DFT results

Compound  Symmetry  Case  Theory  Remark  Result  observed
ordered In₀.₅Al₀.₅Sb  F4̄3m  -  GGA-PBEsol  -  a 12.67 Å; ρ_calc 5.033 g/cc; mean nearest-neighbour distance 2.712 Å; shortest interatomic distance involving In 2.762 Å  -
Li₂AgBi  Fm3̄m  -  GGA-PBE  -  formation energy from the elements -0.37 eV per atom  -
InGaAl₂N₄  Pm  -  GLLB-SC  -  direction-averaged hole mass m_h (harmonic mean) 0.652 m0  -
HfPtSe₂Te₂  P2/m  at 1 GPa  r²SCAN+D3(BJ)  -  volume 25.8 Å3/atom  -
InGaPSb  P3m1  on the lattice of InGaAsSb  GGA-PBE  -  c44 21.69 GPa; VRH Poisson's ratio 0.228; longitudinal wave velocity of the polycrystalline aggregate 3.860 km/s; polycrystalline transverse sound velocity 2.292 km/s; Θ_D (elastic) 243.3 K  -
CaPbZr₂O₆  Amm2  -  MACE-MPA-0 (machine-learned potential)  without LO-TO splitting  highest-frequency Γ mode without LO–TO splitting 724 cm-1  -
Mg₃NiSi₄O₁₂  C2  -  r²SCAN  -  maximum local spin moment 1.720 μB  -
ordered Cd₀.₄Zn₀.₆S  R3m  +1.2% biaxial strain in the (0001) plane  GGA-PBE  -  direction-averaged hole mass m_h (harmonic mean) 0.383 m0; ΔE vs. the undeformed cell 2.241 meV/atom; avg. in-plane stress (+ = tension) 1.296 GPa  -
cubic CsMnF3  Pm-3m  -  HSE  -  theoretical bandgap 6.17 eV  -
BaSr₂Ti₃O₉  Cmmm  -  r²SCAN  doubtful  direction-averaged hole mass m_h (harmonic mean) 1.169 m0  -
ZnInAl  P4mm  -  DFT-LDA  -  formation energy from the elements 0.13 eV per atom  -
YScO₃ (yttrium scandate)  P3m1  -  r²SCAN  -  volume 12.4 Å3/atom  -
BaSnO₂Se  P4/mmm  -  GGA-PBE  doubtful  electronic DOS in a window of about ±0.2 eV centered on the Fermi energy 0.149 states/eV per atom  -
InScO₃  P3m1  +2.4% biaxial strain in the (11-20) plane, other dimensions held  GGA-PBEsol  doubtful  direction-averaged hole mass m_h (harmonic mean) 1.271 m0  -
L10 CoPt  P4/mmm  no spin  GGA-PBE  doubtful: it includes the strain energy of another functional's geometry  energy relative to the ferromagnetically initialized state 331.0 meV per Co atom  -
ordered Sn₀.₇₅Ge₀.₂₅O₂  Pmmm  -  rigid-ion Morse (force field)  -  volume 11.3 Å3/atom  -
Co3TlN  Pm-3m  spins ferromagnetic  GGA-PBE  -  electronic DOS in a window of about ±0.4 eV centered on the Fermi energy 0.881 states/eV per atom; spin polarization near E_F -48.75 %; maximum local spin moment 0.940 μB  -
SrCaBi  I4/mmm  -  GGA-PBE  without LO-TO splitting  highest-frequency Γ mode without LO–TO splitting 162 cm-1  -
LuAlGa₂O₆  Cm  -  r²SCAN  -  mean Lu-site bond distance (CN = 4) 2.187 Å  -
MgZn₇S₆Se₂  P3m1  -  GGA-PBEsol  -  volume 20.4 Å3/atom  -
Hf₄Cr₃N₇  C2/m  -  AM05  -  electronic DOS in a window of about ±0.4 eV centered on the Fermi energy 0.342 states/eV per atom; spin polarization near E_F -3.79 %; maximum local spin moment 2.215 μB  -
Cu2InGaO4  P-3m1  -  GGA-PBEsol  doubtful  static dielectric constant 10.2  -
Hf₂Ti₃VN₆  Cm  +1.5% uniaxial strain along [001], other dimensions held  GGA-PBE  -  theoretical bandgap 0.00 eV  -
LaLuO₃ (lanthanum lutetium oxide)  P3m1  -  revTPSS  doubtful: it includes the strain energy of another functional's geometry  formation energy from the elements -3.46 eV per atom  -
VNiCu  Imm2  -1.5% uniaxial strain along [001]  GGA-PBEsol  -  a 2.498 Å; lattice constant b 3.663 Å; length of lattice vector c 7.406 Å; ρ_calc 8.487 g/cc; mean nearest-neighbour distance 2.453 Å; d_min(Ni–first shell) 2.466 Å  -
RuSe₂ (ruthenium diselenide)  Pnnm  -  PET-MAD-S 1.6 (machine-learned potential)  -  volume 18.4 Å3/atom  RuSe2 (Pa-3): volume = 17.42 Å³/atom (diffraction)
ordered Sc₀.₅In₀.₅N  R3̄m  +1.5% uniaxial strain along [0001]  GGA-PBE  -  volume 12.4 Å3/atom  -
TiGaSb  Fdd2  +2.25% shear strain between [001] and [010]  DFT-LDA  -  theoretical bandgap 0.00 eV  -
B2 TiCu  Pm3̄m  started as CsCl type  rSCAN  doubtful: it includes the strain energy of another functional's geometry  relative total energy (P6̄m2 phase taken as zero) -163.0 meV/atom  -
Sr₂HfSnO₆  P4/m  -  SevenNet-l3i5 (machine-learned potential)  -  c44 88.53 GPa; VRH Poisson's ratio 0.253; longitudinal wave velocity of the polycrystalline aggregate 6.312 km/s; polycrystalline transverse sound velocity 3.631 km/s; Θ_D (elastic) 499.5 K  -
Sc₄AlGaN₆  P4/nmm  -0.75% biaxial strain in the (100) plane  PET-OMAD-S (machine-learned potential)  -  volume 10.4 Å3/atom  -
TaWN2  P3m1  +2% uniaxial strain along [0001]  DFT-LDA  -  electronic DOS in a window of about ±0.2 eV centered on the Fermi energy 0.781 states/eV per atom; average electron speed at the Fermi level 2.634 10⁵ m/s; ΔE vs. the undeformed cell 5.055 meV/atom; σ_uniaxial (tensile > 0) 6.445 GPa  -